Compound & Space group & Case & Theory & Average volume per atom [Å^3/atom] & experiment \\
\hline
Pb$_2$PH & P3m1, No. 156 & - & DFT (PBE) & 25.1 & - \\
Ni$_4$B$_3$ & C2/c, No. 15 & +2% biaxial strain in the (100) plane & CHGNet 0.3.0 (machine-learned potential) & 8.7 & unstrained Ni4B3 (C2/c): volume = 8.52 Å³/atom (diffraction) \\
Ge$_3$Si$_5$ & P3m1, No. 156 & - & PET-MAD-S 1.6 (machine-learned potential) & 21.1 & - \\
W3Ge2Si4 & Cm & - & DFT (r2SCAN) & 14.0 & - \\
CoPtAl$_2$ & P4/mmm, No. 123 & at 6 GPa & DFT (PBEsol) & 12.5 & - \\
Al$_8$Te$_2$Se$_5$S & P3m1, No. 156 & - & PBE+D3(BJ) & 25.6 & - \\
chalcopyrite AgGaS2 & I-42d & +1% biaxial strain in the (001) plane & DFT (PBE) & 22.5 & unstrained AgGaS2 (I-42d): volume = 21.30 Å³/atom (diffraction) \\
AgIn$_4$AuSn$_4$ & C2, No. 5 & - & DFT (PBEsol) & 24.4 & - \\
stishovite (SiO2) & P42/mnm & -1.5% uniaxial strain along [100] & non-SCC DFTB (tight binding) & 7.4 & unstrained SiO2 (P42/mnm): volume = 7.77 Å³/atom (diffraction) \\
Li4VCO6 & C2 & - & r2SCAN+rVV10 & 9.5 & - \\
Mg$_2$BVO$_6$ & R3, No. 146 & - & DFT (PBEsol) & 9.5 & - \\
CoNi$_2$Si$_6$ & P$\bar{3}$m1, No. 164 & - & SevenNet-0 (machine-learned potential) & 13.2 & - \\
CsCl-type CuZr & - & +1.6% uniaxial strain along [110] & MACE-MPA-0 (machine-learned potential) & 17.6 & - \\
SiGeO$_4$ & Cmmm, No. 65 & - & DFT (PBE) & 8.9 & - \\
Co$_3$Ni$_2$ & C2/m, No. 12 & - & DFT (PBEsol) & 10.4 & - \\
RbSrClI$_2$ & P4/mmm, No. 123 & at 4 GPa & DFT (PBE) & 40.0 & - \\
CdZnSSe & P3m1, No. 156 & - & Stillinger-Weber (force field) & 23.8 & - \\
InFeO$_3$ & P6$_3$/mmc, No. 194 & - & PET-OMat-S (machine-learned potential) & 12.3 & volume = 11.67 Å³/atom (296 K, diffraction) \\
Mg3MnO4 & C2/m & +1.5% uniaxial strain along [001] & rigid-ion Morse (force field) & 9.9 & - \\
CsPbI$_2$Br & Pmmm, No. 47 & started as Pmmm & DFT-LDA & 41.5 & CsPbI2Br (P21/m): volume = 48.16 Å³/atom (295 K, diffraction) \\
Sn3Ge2C & P3m1 & - & rev-vdW-DF2 & 23.4 & - \\
Re$_3$S$_4$Cl & P$\bar{1}$, No. 2 & - & PET-OMAD-S+D3(BJ) (machine-learned potential) & 18.7 & - \\
W$_6$Cr$_7$ & R$\bar{3}$m, No. 166 & - & DFT (PBE) & 13.7 & - \\
Hf$_3$N$_2$ & R3m, No. 160 & +1.6% biaxial strain in the (10-10) plane & DFT (PBEsol) & 13.9 & - \\